[DFT-r2SCAN] Tl₂Ir₂O₇(0 3 1) (No. 74): surface energy = 1.1 J/m²
[r2SCAN, without spin-orbit coupling, over all directions] LaBiAl₂O₆ (No. 36): electron effective mass = 1.50 electron masses
[a hybrid's calculation of manganese's light (HSE06 ΔSCF on r2SCAN+U's structure, scaled to measurement)] LiCdAlF₆ (No. 188): energy of Mn²⁺'s emission = 2.46 eV
[DFT-r2SCAN] Si5O4N4 (Pmc21): formation energy = -2.1 eV per atom
[HSEsol] InGaN₂ (No. 115): theoretical least direct gap = 1.24 eV, theoretical band gap with spin-orbit coupling = 1.23 eV, density = 6.79 g/cm³, energy above competing phases = 58 meV/atom; vs lab value: In0.5Ga0.5N (alloy, wurtzite, P63mc): band gap = 1.75 eV (film, 295 K, optical absorption)
[r2SCAN+rVV10] GeSi₇ (No. 4): formation energy = 0.0 eV per atom
[r2SCAN+rVV10] MgRh₂S₄ (No. 227): volume = 18 Å³ per atom
[r2SCAN+U] Ca₃ZnFe₁₂Ti₁₆O₄₈ (No. 8) (remark: the magnetic order is undecided): magnetic moment = 0.6 μB per atom
[r2SCAN+U] V13O33 (Cm): shear modulus = 15 GPa, Young's modulus = 36 GPa
[r2SCANh] β-SrGe(PO₄)₂: formation energy = -2.6 eV per atom
[DFT-HSE06] Al6HfTcSi16O42(O2)3 (P1): theoretical band gap = 3.5 eV
[DFT-HSE06] SrAg4PbBi2Cr16O56 (I4): theoretical band gap = 1.6 eV
[r2SCANh] La2CuRhO6 (P21/c): formation energy = -2.3 eV per atom
[DFT-r2SCAN] K3CuSnSi3 (Pmn21): formation energy = -0.1 eV per atom
[r2SCAN+rVV10] PdB2O4 (I-42d): theoretical least direct gap = 1.32 eV
[HSEsol] Hf2TiO6 (C2/c): theoretical least direct gap = 5.06 eV, theoretical band gap with spin-orbit coupling = 5.04 eV, density = 8.59 g/cm³, energy above competing phases = 51 meV/atom